{"compound": "carbon disulfide (CS₂)", "space_group": "P4₂/mnm, #136", "system": "at 4 GPa", "method": "LDA", "remark": "without LO-TO splitting", "highest zone-center phonon frequency [cm⁻¹]": 1531, "lab value": "CS2 (Cmce) at ambient pressure: highest zone-centre phonon 1530 cm⁻¹ (ATR infrared)"}
{"compound": "ZrRhGa", "space_group": "P6₃/mmc, #194", "method": "WC", "remark": "doubtful: it includes the strain energy of another functional's geometry", "energy relative to the P-62m structure [meV/atom]": 59.69}
{"compound": "xenon difluoride (XeF₂)", "space_group": "I4/mmm, #139", "system": "at 2 GPa", "method": "HSE06+D3", "lowest optical phonon at the zone centre (negative if imaginary) [cm⁻¹]": 138.4}
{"compound": "Ca₂Ir₄ZnSi₃", "space_group": "P4̄m2, #115", "system": "same cell size and shape as Ca₂Ir₄ZnGe₃", "method": "GGA-PBEsol", "density of states within about 0.2 eV of the Fermi level [states/eV per atom]": 0.340, "shear modulus (Hill average) [GPa]": 51.23, "Young's modulus (Hill average) [GPa]": 135.1, "elastic constant C11 [GPa]": 193.6, "elastic constant C12 [GPa]": 84.91, "elastic constant C13 [GPa]": 94.87}